| Compound | Space group | Method | Result | experimental value |
|---|---|---|---|---|
| calcium zinc oxysulfide | Cmc2₁ | r²SCAN | calculated band gap Eg 3.39 eV | CaZnOS (P63mc): band gap = 3.7 eV (experimental value quoted from Sambrook et al. 2007) |
| BaTaNO2 | Imma | GGA-PBEsol | CBM effective mass 0.31 m_0 | - |